DFT results

r²SCAN gives O4S2Zr3 (P-3m1) a formation energy of -3.05 eV per atom.
r2SCAN+D4 predicts that HfMoO4(TeO3) (R3) has a calculated E_g of 4.48 eV.
r2SCAN+rVV10 predicts that Ba2Cl2O2Pd (I4/mmm) has an incompressibility of 69 GPa.
optB86b-vdW gives F5IPb2Sn (Cm) a formation energy of -2.14 eV per atom.
RPBE predicts that CuGeSc (P-62m) (compare: elements) has a RPBE equilibrium volume of 16.92 A^3/atom and a ΔE_f (RPBE) of -0.632 eV per atom.
GGA-PBE gives rhombohedral F3Ga a V/N of 12.5 A^3/atom. Measurements on it find a volume of 11.77 Å³/atom (293 K, diffraction).
HSEsol predicts that NaMgP (P-43m) has a V/N of 21.1 A^3/atom.
r²SCAN predicts that CrIrO4 (Pmmm) has a calculated E_g of 0.00 eV.
r²SCAN predicts that Cr3IrN (Pm-3m) has a theoretical density of 10.31 g/cm³, an energy relative to competing phases of 85 meV atom⁻¹, an E_coh of 4.83 eV per atom and a D(E_F) of 0.59 per eV per atom.
r²SCAN gives Cr2CuITe3 (Ima2) a V/N of 26.2 A^3/atom.
r2SCAN+rVV10 predicts that Ba3H4O9Sn2 (P-1) has a formation energy of -2.12 eV per atom.
GGA-PBE gives Cu3MgZr2 (P-3m1) an incompressibility of 106 GPa.
HSE predicts that AlNaS2 (P-3m1) has a calculated E_g of 3.71 eV.
GGA-PBE gives BNi3Sc (Pm-3m) a V/N of 12.0 A^3/atom.
PBEsol+DMFT at 1200 K with a fixed double counting gives Co2FeSi (Fm-3m) (double counting: fixed, kelvin: 1200) a relative DMFT spectral weight of the magnetic ions at the poorer gap edge (taken as 0 for no gap or a gap set by a wide band) of 0.0 %.
r²SCAN gives MgRu2Sb (Fm-3m) (metal: Mg) a reduction limit V_red (vs. Mg) of 0.20 V, a theoretical Mg capacity of the first reduction plateau of 77 mAh/g, an anodic limit vs. Mg of 0.33 V and a specific capacity for magnesium removal in the first oxidation step of 154 mAh/g.